Calculated properties

Al₂InB₃Sb₆ (space group Cm) was studied in r2SCAN, where its V/N equals 24.5 Å3/atom.

VGe₂Sb (space group R3m) was studied in PBEsol, where its V/N equals 19.1 Å3/atom.

Within PBEsol, the yttrium scandium tantalum oxide YScTa₂O₈ (space group P2) is found to have a V/N of 12.0 Å3/atom.

ordered Ga₀.₈Al₀.₂As (space group Cm) was studied in r2SCAN, where its V/N equals 22.8 Å3/atom.

Zn2CdHg3Te6 (space group Cm) was studied in PBEsol, where its V/N equals 32.0 Å3/atom.

Within MACE-MPA-0 (machine-learned potential), the nickel indium antimonide Ni₃In₂Sb₂ (space group Cm) is found to have a V/N of 18.4 Å3/atom.

MgZnTi2O6 (space group R3) was studied in PET-OMat-S (machine-learned potential), where its V/N equals 10.6 Å3/atom.

the hafnium niobium titanium carbide Hf₂NbTi₂C₅ (space group Imm2) was studied in PBEsol, where its V/N equals 11.1 Å3/atom.

Within r2SCAN+D3(BJ), TeSe₅ (space group C2) is found to have a V/N of 28.3 Å3/atom.

Within r2SCAN, Ta3SbN4O4 (space group Cm) is found to have a V/N of 13.6 Å3/atom.

PtPdGeSi (space group Pmn2₁) was studied in PBE, where its V/N equals 16.0 Å3/atom.

TiMoNH (space group R3m) was studied in PBE, where its V/N equals 9.4 Å3/atom.

In2AlP2Sb (space group Imm2) was studied in r2SCAN, where its V/N equals 26.8 Å3/atom.

Within PET-OMat-S (machine-learned potential), NaTl-type LiZn (space group Fd3̄m) is found to have a V/N of 14.6 Å3/atom. In the lab, LiZn (Fd-3m) shows a volume of 15.14 Å³/atom (diffraction).

Within PBEsol, ordered Ta₀.₆Nb₀.₄C (space group Cm) is found to have a V/N of 11.3 Å3/atom.

Sn2CGe (space group R3m) was studied in PBEsol, where its V/N equals 21.8 Å3/atom.

Si₃C₅ (space group P3m1) was studied in PBE, where its V/N equals 9.5 Å3/atom.

Within PBEsol, fcc tin is found to have a V/N of 26.4 Å3/atom. Experiment gives Sn (I41/amd) a volume of 27.06 Å³/atom (298 K, diffraction).

Within PBE, the Pd-Au compound PdAu₃ (space group Fm3̄m) is found to have a V/N of 17.3 Å3/atom.

Nb₂C (diniobium carbide) (space group P3̄m1) was studied in PBE, where its V/N equals 14.2 Å3/atom.

Within PBE, W3Pd2GeSi3 (space group Fmm2) is found to have a V/N of 15.1 Å3/atom.

the calcium cadmium arsenide CaCd₂As₂ (space group P3̄m1) was studied in CHGNet 0.3.0 (machine-learned potential), where its V/N equals 24.9 Å3/atom. As measured, CaCd2As2 (P-3m1) has a volume of 23.99 Å³/atom (diffraction).

Within PBE, ε-iron monosilicide (space group P2₁3) is found to have a V/N of 11.0 Å3/atom.

Within PET-MAD-S 1.6 (machine-learned potential), In₃GaAs₂Sb₂ (space group Cm) is found to have a V/N of 30.1 Å3/atom.